TiSiO4 (Pmc21) | DFT (PBEsol) (remark: doubtful) | effective mass of electrons: 2.20 m_e
CoIrMn2Ge2 (No. 187), (0001)-plane biaxial strain: +2% | DFT-LDA | total magnetic moment per atom: 0.98 Bohr magnetons per atom
Ga2InBiO6 (No. 148), R-3 ordering, 0% unlike pairs | DFT (PBE) | E_form: -1.56 eV atom⁻¹
MnP-type FeP | DFT (PBEsol) | cell volume per atom: 11.0 Å³ per atom; vs observed: volume 11.80 Å³/atom (diffraction)
Ge5Si9 (No. 8), +3.6% shear, axes [001] and [010] | GFN1-xTB (tight binding) (remark: doubtful: the gap is so narrow that the bands may be inverted) | harmonic mean of the directional hole effective masses: 0.254 m_e
Ga2BC2 (No. 139) | PET-OMAD-S (machine-learned potential) | cell volume per atom: 10.5 Å³ per atom
GeSc2Se2Te2 (No. 44) | DFT (PBE) | density: 5.109 g cm⁻³ | nearest-neighbor distance averaged over all atoms: 2.724 Å | unit cell dimension a: 5.701 Å | b lattice parameter: 5.782 Å | c lattice constant: 11.35 Å | mean first-shell distance at the Sc site: 2.823 Å
zinc-blende AlP (F-43m), +1.6% biaxial strain in the (001) plane, other dimensions held | DFT (PBE) | computed energy band gap: 1.59 eV; vs observed: unstrained AlP (cubic, F-43m): band gap 2.4 eV (298 K)
GaAsS2Se2 (No. 6) | r2SCAN+rVV10 | computed energy band gap: 0.00 eV
LaSbV2O8 (No. 119) | PBE+U | E_form: -2.63 eV atom⁻¹
CdZnSe2 (R3m) | PBE+D4 | energy relative to the P-4m2 phase: 11.92 meV/atom
PbZrBa2O6 (No. 123), -3% uniaxial deformation along [001] | PET-OMAD-S+D3(BJ) (machine-learned potential) | cell volume per atom: 14.6 Å³ per atom